Computed values

dithulium trisulfide (Tm$_{2}$S$_{3}$) (space group P-1) by r²SCAN (remark: 4f moments left out) -> total magnetic moment per atom 0.0 μB per atom
Co$_{3}$SrO$_{6}$ (space group C2/m) by r2SCAN+U -> average volume per atom 12 Å³ per atom
Fe$_{3}$TlO$_{6}$ (space group P312) by r2SCAN+U -> average volume per atom 15 Å³ per atom
wurtzstannite copper zinc silicon selenide by HSEsol -> total magnetic moment per atom 0.0 μB per atom
Nb$_{2}$Sc$_{3}$Li$_{3}$C$_{4}$ (space group R-3m) by PBEsol, from the elastic constants -> compressional wave speed in the polycrystal 5.39 km s⁻¹, polycrystalline shear wave velocity v$_{s}$ 3.24 km s⁻¹, elastic Debye temperature 351 K
Be$_{2}$CuNaAs$_{2}$ (space group P4/nmm) by HSEsol -> computed energy band gap 1.4 eV
NiPdPt2O6 (space group Pbam) by r2SCAN+U -> computed energy band gap 1.0 eV
CrRbO$_{2}$ (space group R-3m) by r2SCAN+U -> calculated density 5.40 g/cm^3, formation energy with respect to competing phases 21 meV per atom
CaFe3Ti4O12 (space group Im-3) by GGA-PBE -> highest magnetic moment on any atom 3.24 μ_B, saturation magnetic polarisation J$_{s}$ 0.00 T, E(lowest non-FM order) − E(FM) -13 meV per magnetic atom [experimental value: ordered moment = 3.78 μB (for Fe, 1.5 K, neutron powder diffraction)]
sodium iron double molybdate (NaFeMo$_{2}$O$_{8}$) (space group C2/c) by r2SCAN+U -> calculated density 3.73 g/cm^3, formation energy with respect to competing phases 2 meV per atom
stannite ZnAg$_{2}$GeS$_{4}$ by HSEsol -> computed energy band gap 1.7 eV [experimental value: band gap = 2.5 eV (tetragonal)]
MnKGe (space group P4/nmm) by r²SCAN -> total magnetic moment per atom 1.3 μB per atom